Simulation summary

HfTi<sub>2</sub>N<sub>2</sub>O in I4mm, no. 107; PBE; density of states within about 0.2 eV of the Fermi energy: 0.469 states/eV per atom
Ga3AlB2N6 in Cm, at 4 GPa; PBEsol; mean atomic volume: 9.1 A^3/atom
InBNBi in Cm, no. 8, with the lattice vectors of InBNSb; rev-vdW-DF2; density of states within about 0.2 eV of the Fermi energy: 0.322 states/eV per atom; ⟨v<sub>F</sub>⟩: 7.356 10⁵ m/s
NbWMo2Ge8 in Pmmm; PBE; ΔE<sub>f</sub>: -0.11 eV/atom
ordered Sn<sub>0.125</sub>Si<sub>0.875</sub>C in R3m, no. 160; PET-OMat-S+D3(BJ) (machine-learned potential); elastic stiffness c44: 141.8 GPa
Hf<sub>5</sub>Nb<sub>3</sub>C<sub>8</sub> in P4/mmm, no. 123; PBEsol; mean atomic volume: 11.7 A^3/atom
Zr<sub>2</sub>Pd<sub>5</sub>Zn<sub>5</sub> in Cm, no. 8, -1.6% biaxial strain parallel to (001); PBE; distance from palladium to the furthest atom in its first coordination sphere: 3.104 Å; strain along the (001) plane normal: 1.735 %
hexagonal pentatantalum trisilicide; PET-OMAD-S (machine-learned potential); mean atomic volume: 15.7 A^3/atom; vs measured: Ta5Si3 (I4/mcm): volume = 15.76 Å³/atom (diffraction)
SrSnO3 in Imma, -4.5% biaxial strain in the (001) plane; revPBE+D3; mean atomic volume: 13.1 A^3/atom; vs measured: unstrained SrSnO3 (Pnma): volume = 13.13 Å³/atom (diffraction)
HfMo<sub>2</sub>N<sub>3</sub> in P-3m1, no. 164; PET-OMat-S (machine-learned potential); mean atomic volume: 10.7 A^3/atom
Y<sub>2</sub>InGaSe<sub>6</sub> in P-6m2, no. 187, at 16 GPa; PBEsol; lattice parameter a: 4.174 Å; c-axis lattice parameter: 14.96 Å; density: 6.153 g/cm^3; average distance from each atom to its closest neighbor: 2.489 Å; first-shell ⟨d⟩ at the Se site: 2.547 Å
Hf<sub>4</sub>CN<sub>3</sub> in C2/m, no. 12, ordered C2/m structure with 38% unlike-atom pairs; r2SCAN; density of states within about 0.4 eV of the Fermi energy: 0.242 states/eV per atom; relative energy vs. the C2/m ordering with 46% heteroatomic pairs: 8.177 meV per atom
wurtzite gallium antimonide; PET-OMat-S (machine-learned potential); Hill-averaged shear modulus G<sub>H</sub>: 27.45 GPa; E<sub>Hill</sub>: 68.04 GPa; elastic stiffness c11: 82.82 GPa; elastic stiffness c12: 28.50 GPa; elastic stiffness c13: 19.09 GPa; elastic stiffness c33: 92.91 GPa; vs measured: GaSb (phase not stated): shear modulus = 34.2 GPa (isotropic average); GaSb (sphalerite, F-43m): Young's modulus = 76 GPa
Heusler ZrCu<sub>2</sub>Al; MS2; mean atomic volume: 14.7 A^3/atom
TiRuO3 in R3c; PBEsol (remark: doubtful: it includes the strain energy of another functional's geometry); ΔE<sub>f</sub>: -2.06 eV/atom
ordered MgS<sub>0.5</sub>Se<sub>0.5</sub> in R-3m, no. 166, -2.4% biaxial strain parallel to (11-20); PBEsol; mean atomic volume: 18.2 A^3/atom
VCo<sub>2</sub>Si in Fm-3m, no. 225; vdW-DF-cx; density of states within about 0.2 eV of the Fermi energy: 1.230 states/eV per atom; ⟨v<sub>F</sub>⟩: 1.782 10⁵ m/s; spin polarization around the Fermi energy: 3.27 %; maximum site-projected spin moment: 0.919 μ_B
NaI<sub>3</sub> in I4/mmm, no. 139; PBE+D3(BJ); ΔE<sub>f</sub>: -0.86 eV/atom
MoTaSe<sub>4</sub> in P-6m2, no. 187; rSCAN; density of states within about 0.2 eV of the Fermi energy: 0.409 states/eV per atom
CsLaIrO<sub>4</sub> in I4mm, no. 107; BLYP (remark: doubtful: it includes the strain energy of another functional's geometry); ΔE<sub>f</sub>: -1.73 eV/atom
silver selenide (Ag<sub>2</sub>Se) in Pn-3m, no. 224; PET-MAD-S 1.6 (machine-learned potential); mean atomic volume: 30.4 A^3/atom; vs measured: Ag2Se (P212121): volume = 19.80 Å³/atom (diffraction)
TiFe in Pm-3m, at 4 GPa; EAM (force field); mean atomic volume: 13.7 A^3/atom; vs measured: TiFe (Pm-3m) at ambient pressure: volume = 13.18 Å³/atom (diffraction)
Cs<sub>2</sub>HgTe<sub>2</sub> in Pbam, no. 55; PET-MAD-S 1.6+D3(BJ) (machine-learned potential) (remark: without LO-TO splitting); ω<sub>max</sub>(Γ): 212 cm-1
LaZn<sub>2</sub> in Imma, no. 74, at 4 GPa; r2SCAN; lattice parameter a: 4.599 Å; unit cell dimension b: 7.647 Å; c-axis lattice parameter: 6.950 Å; density: 7.328 g/cm^3; average distance from each atom to its closest neighbor: 2.709 Å; smallest first-neighbour distance of zinc: 2.514 Å; vs measured: LaZn2 (Imma): a = 4.689, b = 7.638, c = 7.593 Å (diffraction, on the paper's own axes)
L21 Ni<sub>2</sub>MnSi; revPBE; magnetic moment per atom: 1.00 μ_B/atom
HfSn<sub>3</sub>O<sub>6</sub> in P4/mmm, no. 123, at 2 GPa; PBEsol; relative change in volume ΔV/V<sub>0</sub>: -1.112 %
LaCuZr<sub>2</sub>O<sub>6</sub> in P4/mmm, no. 123; PBE (remark: without LO-TO splitting); ω<sub>max</sub>(Γ): 726 cm-1
ordered MoS<sub>1.5</sub>Se<sub>0.5</sub>, isolated sheet, -0.75% uniaxial strain along the shortest lattice vector; PBEsol; calculated minimum direct band gap: 1.730 eV
Na<sub>5</sub>Pb<sub>2</sub>O<sub>6</sub> in P-31m, no. 162; SevenNet-0 (machine-learned potential) (remark: without LO-TO splitting); ω<sub>max</sub>(Γ): 451 cm-1
fcc iridium in Fm-3m, no. 225; MEAM (force field); mean atomic volume: 14.2 A^3/atom; vs measured: volume = 14.15 Å³/atom (diffraction)
ordered Sn<sub>0.5</sub>Ge<sub>0.4</sub>Si<sub>0.1</sub> in Cm, no. 8, under uniaxial strain of +3% in the [010] direction; PBEsol; mean atomic volume: 28.4 A^3/atom
ScIn<sub>2</sub>YN<sub>4</sub> in P3m1, no. 156, -1.5% biaxial strain parallel to (11-20); HSE06; calculated minimum direct band gap: 1.804 eV